KLiInAs [R3m]
functional: r²SCAN
ρ: 3.501 g/cm³
⟨dNN⟩: 2.874 angstrom
unit-cell parameter a: 4.315 angstrom
cell length c: 20.81 angstrom
⟨d⟩ from the In site to its 6 NNs: 2.970 angstrom

In2S3 [Cc], ε_[010] = -4.5%, uniaxial
functional: PBEsol+D3
electron band mass: 0.22 m_0

In2Si [Fm-3m]
functional: WC
heat of formation: 0.22 eV atom⁻¹

C8H16N2O8S2 [P-1]
functional: DD-r2SCANH
calculated minimum direct band gap: 6.872 eV

BiPTe [Pnma]
functional: PET-MAD-S 1.6 (machine-learned potential)
remark: without LO-TO splitting
highest phonon wavenumber at q = 0 (without LO–TO splitting): 341 cm^-1

C14H4S12 [P-1], 2 GPa
functional: r2SCAN+D3(BJ)
mean atomic volume: 13.6 Å³/atom
experiment: C14H4S12 (P-1) at ambient pressure: volume 15.67 Å³/atom (292 K, diffraction)

SbCl5 [P63/mmc]
functional: vdW-DF-cx
remark: doubtful
orientationally averaged effective hole mass (harmonic average): 4.784 m_0

Mg5HgS4Te2 [P3m1]
functional: TASK
calculated minimum direct band gap: 1.463 eV

Pb2CdSn3S6 [C2/m]
functional: GGA-PBEsol
remark: without LO-TO splitting
highest phonon wavenumber at q = 0 (without LO–TO splitting): 245 cm^-1

K7Li5Sb4O16 [P2]
functional: HSE
calculated band gap: 4.02 eV

ZnTlGaSe2Te2 [C2]
functional: GGA-PBEsol
Debye temperature derived from elastic moduli: 181.5 K

argyrodite Li6PO5Br, (001) plane strained biaxially by +1.5%
functional: HSE
electron band mass: 0.54 m_0

NbW2S8 [P-3m1]
functional: vdW-DF2
remark: doubtful: it relaxed to a cell whose proportions differ from the given one's by over 8%
density of states within about 0.4 eV of the Fermi energy: 0.424 states/eV per atom

MgCd2HgSTe3 [Pm]
functional: PET-OMat-S (machine-learned potential)
lowest zone-centre optic mode frequency (negative when imaginary): 15.74 cm^-1

Ga4Al3In3P4Sb6 [Cm]
functional: PET-OMat-S (machine-learned potential)
mean atomic volume: 27.8 Å³/atom

TlIF6 [R-3m], using the CsIF6 cell parameters
functional: LDA
calculated band gap: 3.54 eV

CSe2 [P42/mnm], 3 GPa
functional: GLLB-SC
calculated band gap: 2.34 eV

Ta6W [C2/m], +4.5% biaxial strain in the (010) plane, other dimensions held
functional: r²SCAN
⟨dNN⟩: 2.868 angstrom
min. W–1NN distance: 2.839 angstrom
d_max from W to its first coordination shell: 2.864 angstrom

TiNi4Zn2Ge [P4/mmm], ordered P4/mmm structure with 33% unlike-atom pairs
functional: r²SCAN
mean atomic volume: 12.0 Å³/atom

NaLaRuH6 [F-43m]
functional: r²SCAN
mean atomic volume: 10.7 Å³/atom

MnZn [P4/mmm]
functional: r2SCAN-L
heat of formation: -0.05 eV atom⁻¹

Ni5GeSi [P4/mmm]
functional: PBEsol+DMFT
largest local d moment surviving at long times in the paramagnet: 0.047 μ_B
maximum instantaneous local moment of a d shell: 0.993 μ_B
quasiparticle mass enhancement 1/Z: 1.290

BiSbTe3, sheet, uniaxial strain εxx = +2%, x ∥ shortest lattice vector
functional: GGA-PBEsol
calculated band gap: 0.65 eV

Pb2Mg2SSe3 [P4mm], at 1.5 GPa
functional: r²SCAN
mean atomic volume: 24.1 Å³/atom